Computed values

[LDA] Zn₅V₄ in #139, -1.6% biaxial strain parallel to (001): density of states within about 0.2 eV of the Fermi energy = 0.687 states/eV per atom, strain energy Es = 3.084 meV/atom, average in-plane stress (σxx + σyy)/2 (tensile > 0) = -2.312 GPa
[GW (G0W0 from PBE)] AlBN₂ in #160: theoretical lowest direct band-gap energy E_dir = 5.515 eV
[WC] Ti₄GeC₃ in #215 (remark: doubtful: it includes the strain energy of another functional's geometry): formation energy per atom = 0.02 eV per atom
[MACE-MPA-0 (machine-learned potential)] VHf₂N₃ in #10: compression modulus = 240 GPa
[HSE06@PBE] PdBa₄O₆ in #167, +0.8% biaxial strain parallel to (10-10): theoretical bandgap energy = 2.89 eV
[GW (G0W0 from PBE)] CdCl2 in R-3m, +2% biaxial strain in the (0001) plane: theoretical lowest direct band-gap energy E_dir = 5.327 eV [measured: unstrained CdCl2 (R-3m): band gap = 6.4 eV (single crystal, near-normal-incidence reflectance)]
[PET-OMAD-S (machine-learned potential)] ordered Sn₀.₂₅Si₀.₇₅ in #160: lowest optical phonon frequency at Γ (imaginary shown as negative) = 62.88 cm⁻¹
[LDA] Al₄CuPt in #97 (remark: doubtful: it includes the strain energy of another functional's geometry): formation energy per atom = -0.45 eV per atom
[r2SCAN] Mn₂Rb₂Ge₂O₇ in #162: net magnetic moment μ = 0.00 μB per atom
[HSE06@PBE] orthorhombic Sb₂Se₃ in #62, -2.25% biaxial strain parallel to (100) (remark: doubtful: the k-points may have missed a band edge, or a crossing of bands): theoretical bandgap energy = 1.27 eV [measured: unstrained Sb2Se3 (Pnma): band gap = 1.15 eV]
[PBE+D3(BJ)] 1T-HfS₂, -2% biaxial strain parallel to (0001) (remark: without LO-TO splitting): highest Γ-point phonon frequency = 345 cm⁻¹ [measured: unstrained HfS2 (P-3m1): highest zone-centre phonon = 336 cm⁻¹ (single crystal, Raman scattering)]
[PBE] Ir₃RuO₈ in #148, (11-20)-plane biaxial strain: +3%, cell clamped out of plane: average distance from each atom to its closest neighbor = 2.035 Å, shortest O–X distance (X in the first shell) = 2.016 Å, largest O–ligand distance in the first coordination shell = 2.076 Å
[PBE] fcc Cr: ρ = 7.268 g/cm3, average distance from each atom to its closest neighbor = 2.561 Å, unit-cell edge length a = 3.622 Å, minimum nearest-neighbour distance for Cr = 2.561 Å [measured: a = 3.68 Å (diffraction); Cr (bcc, Im-3m): density = 7.2 g/cm³ (293 K)]
[PBEsol] ZrTmSb in #139, uniaxially strained by +2.4% along [110]: mean ε_trans = -0.347 %
[PBE] AgLiF₃ in #161: unit-cell edge length a = 5.448 Å, cell parameter along the c axis = 15.41 Å, ρ = 4.320 g/cm3, average distance from each atom to its closest neighbor = 1.954 Å
[rVV10] HgSnS₂ in #6: formation energy per atom = -0.36 eV per atom
[PBEsol] TiWO₄ in #31, +2% biaxial strain parallel to (001): atomic volume = 10.9 Å3/atom
[rev-vdW-DF2] HfZrNbN3 in Imm2, +1.6% biaxial strain in the (001) plane: atomic volume = 11.6 Å3/atom
[PBEsol] CSi₇ in #156, external pressure of 3 GPa: density of states within about 0.2 eV of the Fermi energy = 0.111 states/eV per atom
[SCAN] Hf₂CaBaO₆ in #123 (remark: doubtful: it includes the strain energy of another functional's geometry): formation energy per atom = -3.68 eV per atom
[vdW-DF2] Mg₂KRbF₆ in #225: lowest optical phonon frequency at Γ (imaginary shown as negative) = 100.7 cm⁻¹
[PBEsol] Sn₇S₂Se₅ in #12: ρ = 6.014 g/cm3, average distance from each atom to its closest neighbor = 2.912 Å, unit-cell edge length a = 18.13 Å, lattice constant b = 4.164 Å, cell parameter along the c axis = 10.18 Å, cell angle beta (conventional cell) = 112.0 degrees
[revPBE] ordered Zr₀.₅Hf₀.₅Si in #47: density of states within about 0.2 eV of the Fermi energy = 0.471 states/eV per atom
[PBE] Ta3NbC4 in Pmmm: formation energy per atom = -0.66 eV per atom